Computed values

AlPdLi2 (No. 216) was studied in PET-OMAD-S (machine-learned potential), where its shear modulus (Hill average) equals 30.48 GPa, its Young's modulus (Hill average) equals 79.94 GPa, its elastic constant C11 equals 91.57 GPa, its elastic constant C12 equals 60.21 GPa, its elastic constant C44 equals 47.45 GPa and its Poisson's ratio (Hill average) equals 0.311.
SnCdPbSe3 (No. 156) was studied in PET-OMAD-S (machine-learned potential) (remark: without LO-TO splitting), where its highest zone-center phonon equals 166 cm-1.
Sn2InNi3 (No. 191) ((0001)-plane biaxial strain: +1.5%) was studied in PET-OMat-S (machine-learned potential), where its volume equals 17.9 Å³/atom.
Within PBEsol+D3(BJ)-ATM, Be3CdS3Se (No. 25) is found to have a volume of 16.7 Å³/atom.
Cd4SeO3 (No. 215) was studied in r²SCAN, where its volume equals 19.0 Å³/atom.
Within r²SCAN, Y2Cs2S3Te (No. 156) ((0001)-plane biaxial strain: -3%) is found to have a volume of 30.1 Å³/atom.
Within vdW-DF-C09, Zn3Pd2Mg (No. 191) (remark: without LO-TO splitting) is found to have a highest zone-center phonon of 357 cm-1.
Within HSE, rutile SnO2 (shear strain of +1.5% between the [001] and [110] directions) is found to have a theoretical smallest direct gap of 2.794 eV. Measurements on unstrained SnO2 (P42/mnm) find a band gap of 3.6 eV (300 K, optical).
Zn2PdNiAs2 (No. 115) was studied in GGA-PBEsol, where its lowest optical phonon at the zone centre (negative if imaginary) equals 70.46 cm⁻¹.
Zr3C2N (No. 164) was studied in HSE (remark: doubtful: it includes the strain energy of another functional's geometry), where its formation energy equals -1.35 eV/atom.
Within HSE, YbCs2Cl4 (No. 139) (remark: doubtful) is found to have a theoretical band gap of 2.77 eV.
Within GGA-PBEsol, L12 Ni3Si (shear strain of +4.5% between the [110] and [001] directions) is found to have a lowest optical phonon at the zone centre (negative if imaginary) of 197.5 cm⁻¹.